Calculated properties

Crystal & Space group & Method & Remark & Result & experiment \\
\hline
K$_{2}$Sn$_{2}$Ge$_{2}$O$_{7}$ & P$\bar{3}$m1 & r2SCAN with independent particles and HSE06's gap, at long wavelengths & - & static birefringence Δn (IPA) 0.103; index of refraction n(λ → ∞) at the independent-particle level 1.90 & - \\
MgHfF$_{6}$ & R$\bar{3}$ & r2SCAN & - & E$_{f}$ -4.00 eV atom⁻¹ & - \\
Li$_{2}$Nd$_{2}$Ti$_{3}$O$_{10}$ & P2$_{1}$/c & r2SCAN & 4f moments left out & net spin moment 0.00 μB/atom & - \\
BeGeF$_{6}$ & R$\bar{3}$ & r2SCAN+U & - & volumetric mass density 4.15 g cm⁻³ & - \\
La$_{3}$VC$_{3}$ & Cmcm & r2SCAN, from the Fermi surface & - & mean free-carrier plasma frequency ω$_{pl}$ 1.52 eV & - \\
Li3La7(BO3)8 & P1 & HSE06, on the structure from r2SCAN & - & high-frequency dielectric constant (HSE06) 3.27 & - \\
ScCrB4 & Cmmm & PBE & - & volumetric mass density 4.33 g cm⁻³; E$_{hull}$ (compound itself excluded from the hull) 8 meV per atom; cohesive energy (E$_{coh}$) 6.24 eV atom⁻¹; D(E$_{F}$) 0.07 per eV per atom & - \\
KCo$_{2}$P$_{2}$ & I4/mmm & phonons alone in r2SCAN, at 300 K & - & electron MFP at 300 K from r²SCAN 13.3 nm & - \\
Pd$_{2}$Be$_{11}$ & R3m & r2SCAN & - & current spin polarisation (positive for majority spin) 0.0 %; lowest intraband plasma frequency over all polarization directions 3.07 eV; highest Drude plasma frequency along any direction 3.27 eV; product of bulk resistivity and electron mean free path 31.2 10⁻¹⁶ Ω m²; minimum ρλ over the transport axes 29.0 10⁻¹⁶ Ω m²; resistivity–mean free path product along the least favorable axis 32.4 10⁻¹⁶ Ω m² & - \\
MoH & Fm$\bar{3}$m & PBEsol & - & electron-phonon-coupling-weighted log-average phonon energy 20.9 meV; λ$_{L}$ (clean limit) 33 nm; ξ$_{clean}$ 48 nm; Fermi-surface variation of the superconducting energy gap Δ 32 %; product λ⟨ω²⟩ of EPC constant and mean square phonon frequency 976 meV² & - \\
ordered Hf$_{0.5}$Ti$_{0.5}$B$_{2}$ & P6/mmm & PBEsol & - & bulk resistivity at room temperature 5.8 μΩ·cm & - \\
Ra$_{2}$SrHf$_{3}$O$_{9}$ & P6$_{3}$/mmc & r2SCAN & without LO-TO splitting & top zone-centre optical mode 825 cm-1 & - \\
BeWN$_{2}$ & R3m & r2SCAN+rVV10 & - & mean atomic volume 8.8 Å3/atom & - \\
Sn$_{2}$(BF$_{4}$)IF$_{2}$ & P1 & HSE06 & - & theoretical minimum direct energy gap 3.98 eV & - \\
columbite-type ZnV$_{2}$O$_{6}$ & - & HSE06 & - & theoretical electronic band gap 3.51 eV & ZnV2O6 (C2/m): band gap = 2.09 eV (powder, diffuse reflectance) \\
HfTi$_{2}$S$_{6}$ & C2/m & r2SCAN & - & net spin moment 0.00 μB/atom & - \\